First-principles data

## AlI₂Pd₅ (No. 139), freestanding sheet, 2-layer stack
vdW-DF-cx results
electron work function: 4.6 eV

## MgSnO3 (C2/m)
PBE results
computed bandgap energy: 2.0 eV
lab value: MgSnO3 (phase not stated): optical gap = 3.38 eV (film, direct allowed, spray-deposited from 1:1 Mg:Sn solution, annealed at 500 C, Tauc plot)

## ordered KCl₀.₇₅Br₀.₂₅ (No. 166), neutral bromine monovacancy (V_Br), biaxial ε∥ = +1% in (0001) ({111} in cubic indices), 32 atoms/cell
r2SCAN results
maximum local spin moment: 0.015 μB

## SnGe4Te5 (Cm), neutral Ge-on-Te antisite (site 4 of 5), 30-atom cell, from the pure elements
revTPSS results
remark: doubtful
defect formation enthalpy ΔHf: 1.4 eV

## AlIn3N4 (P63mc)
RPBE results
remark: doubtful: it includes the strain energy of another functional's geometry
heat of formation: -0.2 eV/atom

## monoclinic CLi₂O₃, (001) facet, 8.7 Å thick film
PET-OMAD-S (machine-learned potential) results
surface energy γ: 0.2 J/m2

## GeTe, (10-10) surface slab, thickness ~7 Å, Se replacing the outermost Te atoms
PBE results
ionization potential: 4.7 eV

## Al₂As₃Sc (No. 187), lead substituting for aluminum (Pb_Al), 25% Pb doping
optB88-vdW results
DOS near EF (about ±0.4 eV): 0.386 states/eV per atom

## zinc-blende AlSb, (110) facet, 17.5 Å thick film
HSEsol results
ionization potential: 5.3 eV
lab value: ionisation energy = 5.22 eV (single crystal, (110) face, 2e+17 carriers per cm³, 300 K, p-type, photoemission threshold)

## Rh2Cu (I4/mcm), (101) surface, 9.1 Å film
PBE results
DOS near EF (about ±0.2 eV): 1.741 states/eV per atom
spin polarisation in the vicinity of the Fermi level: -1.35 %
maximum local spin moment: 0.177 μB

## CoFeMnNi (No. 99), (110) facet, 8.2 Å thick film
PBE results
net spin moment: 2.2 μB/atom

## InNaO₂ (No. 166)
PBE results
computed direct band gap: 1.971 eV
lab value: band gap = 3.9 eV (rhombohedral delafossite, powder, diffuse reflectance spectroscopy)

## L10 NiPd (No. 123), (110) facet, 11.3 Å thick film
PBEsol results
computed bandgap energy: 0.0 eV

## K3NaS2O8 (P-3m1)
r2SCAN results
computed bandgap energy: 6.3 eV

## NZr₂ (No. 136), oxygen substituting for nitrogen (O_N), 12.5% O doping
LDA results
DOS near EF (about ±0.4 eV): 0.517 states/eV per atom

## PSn (No. 164), bismuth substituting for tin (Bi_Sn), 1 out of 18
r2SCAN results
remark: doubtful: it includes the strain energy of another functional's geometry
energy of substitution: 0.7 eV